First-principles data

Formula  Space group  Case  Functional  Remark  Result  expt.
ordered W₀.₅Mo₀.₅N  Amm2  -  PET-OMat-S (machine-learned potential)  -  compression modulus 358 GPa  -
ordered Sr₀.₇₅Ca₀.₂₅O  Pm3̄m  -  PBEsol  without LO-TO splitting  highest Γ-point phonon frequency 338 cm-1  -
ZnHg3Te4  R3m  -  HSE06  doubtful: it includes the strain energy of another functional's geometry  enthalpy of formation -0.35 eV per atom  -
Al₂In₃N₃As₂  R3m  -  PET-OMat-S (machine-learned potential)  -  V/N 18.5 Å³ per atom  -
VZr₂B₄  Immm  -  TM  -  calculated E_g 0.00 eV  -
MgGeN₂ (magnesium germanium nitride)  P3m1  uniaxial [0001] strain of -2%  GLLB-SC  -  calculated min. direct gap 1.308 eV  MgGeN2 (Pna21): band gap = 4.28 eV (film, optical transmittance)
GaPtW₆  Pm3̄  -  PBEsol  -  polycrystalline longitudinal sound velocity 5.126 km/s; isotropic aggregate V_S 2.748 km/s; Debye temperature from elastic constants 367.7 K  -
CdBeGeS₄  I4̄  -  MACE-MPA-0+D3(BJ) (machine-learned potential)  -  enthalpy of formation -0.69 eV per atom  -
BaZn2GaSn  Fmm2  -  r2SCAN+D3(BJ)  -  V/N 23.3 Å³ per atom  -
GaW₂Ta  P4/mmm  -  HSE06  -  electronic DOS in a window of about ±0.2 eV centered on the Fermi energy 0.491 states/eV per atom; average band velocity magnitude at E_F 3.710 10⁵ m/s; arithmetic mean of the Voigt and Reuss shear moduli 111.4 GPa; Young's modulus (Voigt–Reuss–Hill average) 289.8 GPa; elastic stiffness coefficient c11 337.5 GPa; elastic stiffness coefficient c12 198.3 GPa  -
TiZrHfSe₆  P312  -  HSE06+D3(BJ)  without LO-TO splitting  highest Γ-point phonon frequency 284 cm-1  -
MgCuTeF  P4/nmm  -  PET-MAD-S 1.6 (machine-learned potential)  -  arithmetic mean of the Voigt and Reuss shear moduli 14.63 GPa; Young's modulus (Voigt–Reuss–Hill average) 41.06 GPa; elastic stiffness coefficient c11 126.3 GPa; elastic stiffness coefficient c12 43.51 GPa; elastic stiffness coefficient c13 41.86 GPa; elastic stiffness coefficient c33 131.8 GPa  -
Au2ZrAl  P4/mmm  -  r2SCAN  -  density ρ 12.03 g cm⁻³; mean nearest-neighbour distance 2.791 Å; a 3.124 Å; unit-cell parameter c 7.240 Å; mean distance between the zirconium site and the 14 closest atoms 3.125 Å  -
Na₂GeN₂  I4/mmm  ε_biax = -1.5% in the (100) plane  HSE06  -  calculated min. direct gap 1.635 eV; strain energy E_s 2.988 meV per atom; half-trace of the in-plane stress tensor (compression negative) -1.984 GPa  -
Al₂ZnCr  I4̄m2  -  HISS  doubtful: a missing or small moment may come from starting with too little spin, or none; without LO-TO splitting  highest Γ-point phonon frequency 367 cm-1  -
AuLaBaTe₃  Cmcm  -  PBEsol  -  isotropic aggregate V_S 1.373 km/s; Debye temperature from elastic constants 143.9 K  -